Formula	Symmetry	Method	Remark	Result	measured
AlC3Ta4 MAX phase	-	MS2	-	E_form -0.57 eV/atom	-
WCl4	C2/m	B3LYP	-	magnetic moment per atom 0.00 μB/atom	-
hydrophilite (CaCl2)	-	r2SCAN+rVV10	-	theoretical smallest direct band-gap energy Eg,dir 6.03 eV	band gap 10.5 eV (single crystal, XPS and quantum yield)
hexagonal InO3Tb	P63cm, hexagonal	r2SCAN+D3	-	V/N 14.0 A^3/atom	volume 14.14 Å³/atom (273 K, diffraction)
wurtz-stannite CdCu2S4Si	-	revTPSS	-	E_form -0.44 eV/atom	-
α-O2Sb	-	MS2	-	theoretical energy band gap 2.23 eV	band gap 3.26 eV (powder, UV-vis absorption at room temperature)
YAu3	Pmmn	vdW-DF3-opt2	-	E_form -0.77 eV/atom	-
orthorhombic CdCsSe3Y	Cmcm, orthorhombic	vdW-DF-cx	-	E_form -1.41 eV/atom	-
Na2Zn3(SeO3)4	C2/c	SCAN	-	V/N 14.0 A^3/atom	volume 14.16 Å³/atom (293 K, diffraction)
NaCl-type BrLi	-	BEEF-vdW	-	lattice parameter a 5.514 angstrom	a = 5.5 Å (rock-salt, powder X-ray diffraction)
rutile ZnF2	P42/mnm	r2SCANh	-	theoretical energy band gap 5.55 eV	band gap 7.0 eV
orthorhombic HfO3Pb	Pbam, orthorhombic	PBE+D3	of the electrons alone, at long wavelengths	index of refraction (n) 2.47; Δn 0.0451	-
inverse spinel CoGa2O4	Imma, orthorhombic	r2SCAN0	in its own antiferromagnetic order	magnetic moment per atom 0.00 μB/atom	-
corundum-type O3Ti2	-	r2SCAN+U	in its own antiferromagnetic order	magnetic moment per atom 0.00 μB/atom	-
413 MAX phase AlN3Ti4	-	LAK	-	E_form -1.52 eV/atom	-
Ga5Gd3O12 garnet	-	r2SCAN+D4	-	speed of sound for longitudinal waves 6.41 km/s; S-wave velocity VS 3.50 km/s; θ_Debye 511 K	longitudinal speed of sound 6.393 km/s (garnet, single crystal, 298 K, Hill average of single-crystal constants, adiabatic, ultrasonic pulse), transverse speed of sound 3.528 km/s (garnet, single crystal, 293 K, Hill average of single-crystal constants, adiabatic, ultrasonic pulse), Debye temperature 512 K (garnet, single crystal, from elastic constants, from measured elastic constants, Brillouin scattering)